{"compound": "orthorhombic AuCuSn8", "space_group": "C222", "system": "Sb_Sn (site 2 of 2), x_Sb = 12.5%", "method": "PBE+D3(BJ)", "density of states within about 0.4 eV of the Fermi level [states/eV per atom]": 0.433}
{"compound": "SnSi2HfO8", "space_group": "Pmmm", "method": "revTPSS", "remark": "doubtful: it includes the strain energy of another functional's geometry", "formation energy [eV per atom]": -2.6}
{"compound": "defect stannite zinc indium selenide", "system": "(101) surface plane, 5.1 Å thin film", "method": "r²SCAN", "ionization potential [eV]": 6.5}
{"compound": "ordered Al0.25In0.5Ga0.25Se", "system": "two-dimensional structure", "method": "PBE", "remark": "doubtful", "ionization potential [eV]": 6.0}
{"compound": "monoclinic GaInO3", "space_group": "Cm", "method": "SevenNet-l3i5 (machine-learned potential)", "volume [Å³ per atom]": 12, "expt.": "GaInO3 (P63/mmc): volume 11.42 Å³/atom (diffraction)"}
{"compound": "α-lithium aluminate", "method": "TPSS", "remark": "doubtful: it includes the strain energy of another functional's geometry", "formation energy [eV per atom]": -2.8, "expt.": "LiAlO2 (P41212): formation enthalpy -1190 kJ/mol (298 K, Kubaschewski's thermochemical tables)"}
{"compound": "InBr", "space_group": "Cmcm", "system": "(010) surface, 6.0 Å film", "method": "PBE", "ionization potential [eV]": 5.1}
{"compound": "CoGeNiSi", "system": "(001)-oriented film, roughly 9 angstroms thick, using the ordered phase's crystallographic axes", "method": "r²SCAN", "density of states within about 0.2 eV of the Fermi level [states/eV per atom]": 0.423}
{"compound": "trigonal zirconium ditelluride", "space_group": "P-3m1", "system": "two-dimensional structure, 1-layer slab", "method": "PET-MAD-S 1.6 (machine-learned potential)", "remark": "doubtful: it includes the strain energy of another functional's geometry", "formation energy [eV per atom]": -1.0}
{"compound": "delta-rubidium lead iodide", "system": "(010) surface plane, 4.7 Å thin film", "method": "PBEsol", "electron affinity [eV]": 2.9}
{"compound": "rhombohedral ordered In0.5Ga0.5S", "space_group": "R3m", "method": "HSE06@PBE", "calculated smallest direct gap [eV]": 1.641}
{"compound": "cubic titanium hydride", "system": "(111) surface plane, 12.8 Å thin film", "method": "optB88-vdW", "density of states within about 0.2 eV of the Fermi level [states/eV per atom]": 0.723}
{"compound": "hexagonal N3Ta2W", "space_group": "P-62m", "system": "(10-10) surface plane, 17.9 Å thin film", "method": "PBE", "density of states within about 0.2 eV of the Fermi level [states/eV per atom]": 0.420}
{"compound": "orthorhombic AlCl4Cr3O4", "space_group": "Amm2", "system": "two-dimensional structure, 1-layer slab", "method": "r²SCAN", "largest spin moment on one atom [μB]": 2.910}
{"compound": "cadmium metastannate", "system": "(0001)-oriented film, about 15 Å thick, orientation given in the ordered crystal's axes, with zinc in place of the outermost cadmium", "method": "HSE06@PBE", "ionization potential [eV]": 8.2}
{"compound": "rhombohedral cobalt disilicide", "space_group": "R-3m", "system": "Au_Co, biaxial ε_∥ = -1% on (111), doping level 1/8", "method": "PBEsol", "density of states within about 0.4 eV of the Fermi level [states/eV per atom]": 0.281}